First-principles data

crystal, space group, method, result, experiment
B1 calcium selenide, -, r2SCAN, theoretical band gap 2.54 eV, "band gap 3.85 eV (NaCl structure, 2 K, indirect, X-Gamma)"
zinc-blende GaAs, F-43m, MS2, atomic volume 22.5 A^3/atom, volume 22.59 Å³/atom (diffraction)